[PBE] TiFe2O5 (Cmc21), +3% uniaxial strain along [100]: total magnetic moment per atom = 0.00 μB per atom
[PBE] Al3InSb4 (R3m): density = 4.469 g/cm³, average nearest-neighbor distance = 2.714 Å, unit-cell parameter a = 4.475 Å, lattice parameter c = 43.88 Å, average of the 4 shortest interatomic distances from the Sb site = 2.742 Å
[PET-MAD-S 1.6 (machine-learned potential)] B20 RuGe (P213): shear modulus (VRH average) = 66.48 GPa, E_VRH = 173.9 GPa, single-crystal elastic constant C11 = 205.8 GPa, single-crystal elastic constant C12 = 123.5 GPa, single-crystal elastic constant C44 = 91.69 GPa, νH = 0.308
[HSE06] ZrHfSi2O8 (Pmmm), on the lattice of HfTiSi2O8: computed lowest direct bandgap = 3.628 eV
[r2SCAN] CuCo8NbTi2 (Pmm2), +1% biaxial strain in the (001) plane: d_max from Co to its first coordination shell = 2.747 Å, strain component in the direction normal to (001) = -0.939 %
[LDA] antiperovskite ZnCNi3, on the lattice of MgCNi3 (remark: without LO-TO splitting): highest-frequency Γ mode without LO–TO splitting = 608 cm^-1
[PBE] TaTe4 (P4/mcc): volume per atom = 30.4 A^3/atom; vs experiment: TaTe4 (P4cc): volume = 28.89 Å³/atom (diffraction)
[PBEsol] zinc-blende ZnS (remark: without LO-TO splitting): highest-frequency Γ mode without LO–TO splitting = 280 cm^-1; vs experiment: highest zone-centre phonon = 277 cm⁻¹ (Raman scattering at room temperature)
[r2SCAN] HgCr2S4 (Fd-3m), +1.5% uniaxial strain along [001]: computed electronic band gap = 0.22 eV; vs experiment: unstrained HgCr2S4 (spinel, Fd-3m): optical gap = 1.4 eV (298 K)
[rev-vdW-DF2] Sb2S3 (R-3m): computed lowest direct bandgap = 0.171 eV; vs experiment: Sb2S3 (Pnma): smallest direct gap = 1.72 eV (single crystal, optical absorption)
[PBE] AlHf (P-6m2), on the lattice of TiAl: average nearest-neighbor distance = 2.857 Å, average of the 12 shortest interatomic distances from the Hf site = 2.867 Å
[PBEsol] SnZrSe4, sheet, on the lattice of ZrSnS4: average nearest-neighbor distance = 2.667 Å, thickness d from the bottommost to the topmost atom = 3.310 Å, average of the 3 shortest interatomic distances from the Se site = 2.680 Å
[PBEsol] cassiterite (SnO2): volume per atom = 12.2 A^3/atom; vs experiment: volume = 11.92 Å³/atom (diffraction)
[r2SCAN] WNb2TaO8 (P-1), -1% uniaxial strain along [010]: electronic density of states near the Fermi level (within about 0.4 eV) = 0.410 states/eV per atom, E(ε) − E(0) = 1.058 meV per atom, longitudinal stress in uniaxial tension (+) or compression (−) = -3.274 GPa
[PBEsol] In7YN8 (P4/mmm): volume per atom = 12.8 A^3/atom
[PBE] Ni5Pt4Fe2Pd (Pmm2): total magnetic moment per atom = 0.91 μB per atom
[SevenNet-l3i5 (machine-learned potential)] Ga (Cmce), +1.2% biaxial strain in the (100) plane: volume per atom = 20.5 A^3/atom; vs experiment: unstrained Ga (Cmce): volume = 19.59 Å³/atom (diffraction)
[PBE] MgGa2P2 (P63/mmc): K0 = 68 GPa
[LDA] CaCl2, sheet, +1.2% biaxial strain in its plane: conduction band minimum below the vacuum level = 2.73 eV
[PBE] CoVSi (Pnma): volume per atom = 12.0 A^3/atom; vs experiment: volume = 12.23 Å³/atom (293 K, diffraction)
[HSE06@PBE] Ge3Si3N8 (Cc): computed electronic band gap = 4.63 eV
[PBEsol] SnTe, sheet: conduction band minimum below the vacuum level = 3.39 eV
[r2SCAN] TaIr2WO8 (Cmm2): volume per atom = 11.3 A^3/atom
[r2SCAN] InPtRuSb (Cm), +1.2% biaxial strain in the (001) plane: volume per atom = 19.6 A^3/atom
[LDA] ZnCaO2 (Cmmm) (remark: without LO-TO splitting): highest-frequency Γ mode without LO–TO splitting = 587 cm^-1
[PBE] NbTaN2 (C2/m), -2.4% uniaxial strain along [100], other dimensions held: electronic density of states near the Fermi level (within about 0.2 eV) = 0.359 states/eV per atom, E(ε) − E(0) = 10.07 meV per atom, longitudinal stress in uniaxial tension (+) or compression (−) = -12.00 GPa
[SCAN] NaHSeO4 (P21/c) (remark: doubtful: it includes the strain energy of another functional's geometry): E_form = -1.20 eV/atom; vs experiment: NaHSeO4 (phase not stated): formation enthalpy = -821.4 kJ/mol (298 K)
[PBEsol] Ba2H3NO6 (P-62m): E_form = -1.66 eV/atom
[PBEsol] fluorite CdF2, on the lattice of CaF2: K0 = 97 GPa; vs experiment: unstrained CdF2 (Fm-3m): bulk modulus = 105.4 GPa (adiabatic)
[PET-OMAD-S (machine-learned potential)] YGaAl2N4 (C2/m): K0 = 197 GPa
[r2SCAN] WTaSe4, sheet, +4.8% uniaxial strain along a shortest lattice vector, other dimensions held: work function φ = 5.52 eV
[r2SCAN] Mn2SeTe (P-6m2): computed lowest direct bandgap = 1.195 eV; vs experiment: Mn2SeTe (alloy, P63mc): band gap = 2.7 eV (film, UV-visible optical transmission)